Calculated properties

| formula | symmetry | case | method | remark | result | measured |
|---|---|---|---|---|---|---|
| InAlNSb | Cm | +1% biaxial strain in the (010) plane | DFT (PBEsol) | - | volume 20 Å³ per atom | - |
| C15 Au2Na | - | - | DFT-LDA | - | density of states within about 0.2 eV of the Fermi level 0.215 states/eV per atom; shear modulus (Hill average) 35.42 GPa; Young's modulus (Hill average) 94.57 GPa; elastic constant C11 128.5 GPa; elastic constant C12 78.94 GPa; elastic constant C44 45.03 GPa | - |
| MoTaN | R3m | - | DFT (PBE) | - | bulk modulus 282 GPa | - |
| orthorhombic Ca2Si | - | -3% [010] uniaxial strain | r2SCAN meta-GGA | - | volume 27 Å³ per atom | - |
| Zn3CaO4 | I-42m | - | DFT-LDA | - | volume 13 Å³ per atom | - |
| Zn4ZrP2Bi2 | P4/mmm | - | DFT (PBE) | - | density of states within about 0.2 eV of the Fermi level 0.279 states/eV per atom | - |
| NaCl-type SnS | - | - | SevenNet-l3i5 (machine-learned potential) | - | volume 25 Å³ per atom | volume = 24.39 Å³/atom (diffraction) |
| FeTiLa2O6 | R-3 | (0001)-plane biaxial strain: -1% | MS2 | - | largest spin moment on one atom 0.000 μB | - |
| GaInSeTe | - | nanosheet, biaxially strained in plane by +2.4% | PET-MAD-S 1.6 (machine-learned potential) | - | energy relative to the unstrained cell 8.294 meV/atom; mean in-plane stress, positive in tension 1.480 N/m | - |
| NbTaC2 | C2/m | - | DFT (PBE) | - | formation energy -0.6 eV per atom | - |
| Zn3HgTe4 | P3m1 | (11-20) biaxial strain, ε∥ = +3%, ε⊥ = 0 | r2SCAN meta-GGA | - | mean distance to the nearest neighbour 2.730 Å; shortest distance from Zn to its first shell of neighbours 2.711 Å; longest distance from Zn to its first shell of neighbours 2.745 Å | - |
| zinc-blende SiGe | F-43m | - | DFT (PBEsol) | - | Poisson's ratio (Hill average) 0.213; Vickers hardness (empirical estimate) 8.681 GPa; longitudinal speed of sound in a polycrystal 6.329 km/s; transverse speed of sound in a polycrystal 3.822 km/s; elastic Debye temperature 454.2 K | - |
| HgMg3F8 | C2/m | - | HSE06 hybrid DFT | - | calculated smallest direct gap 5.498 eV | - |
| LiAlO2 | P41212 | +1.6% biaxial strain in the (001) plane, other dimensions held | DFT (PBEsol) | - | calculated band gap 4.5 eV | - |
| BiSbSe3 | Cc | -2% biaxial strain in the (100) plane | PET-OMAD-S (machine-learned potential) | doubtful: it relaxed to a cell whose proportions differ from the given one's by over 8% | volume 26 Å³ per atom | - |
| wurtzite CdTe | P6_3mc | - | DFT-LDA | - | volume 33 Å³ per atom | CdTe (F-43m): volume = 34.01 Å³/atom (diffraction) |
| cubic LaAlO3 | Pm-3m | +4.5% biaxial strain in the (111) plane, other dimensions held | DFT (PBEsol) | without LO-TO splitting | highest zone-center phonon 592 cm⁻¹ | - |
| SnZn3Fe2La2 | Cmcm | - | DFT (PBE) | - | magnetic moment 0.0 μB per atom | - |
| SnGe2O6 | C2 | ordering with C2 symmetry, 33% of pairs unlike | MACE-MPA-0 (machine-learned potential) | - | volume 16 Å³ per atom | - |
| ReMoS2Te2 | Pm | pressurized to 4 GPa | DFT-LDA | doubtful: the average over energy may be far from the value at the Fermi level itself, and can even change the other way | density of states within about 0.4 eV of the Fermi level 0.235 states/eV per atom | - |
| ZnMn2Te3 | P-3m1 | -1% [0001] uniaxial strain | DFT-LDA | - | magnetic moment 1.2 μB per atom | - |
| alpha-NiS | P63/mmc | - | DFT (PBEsol) | - | lattice constant a 3.406 Å; lattice constant c 5.078 Å; density 5.910 g/cm³; mean distance to the nearest neighbour 2.340 Å; shortest distance from S to its first shell of neighbours 2.340 Å; longest distance from S to its first shell of neighbours 2.340 Å | a = 3.439, c = 5.348 Å (NiAs type), density = 5.5 g/cm³ (NiAs type) |
| Co6WTa | P4/mmm | - | DFT (PBE) | - | density of states within about 0.2 eV of the Fermi level 0.903 states/eV per atom; spin polarisation near the Fermi level 9.96 %; largest spin moment on one atom 0.251 μB | - |
| HfSe2 | Pa-3 | - | DFT-LDA | - | elastic Debye temperature 244.7 K | - |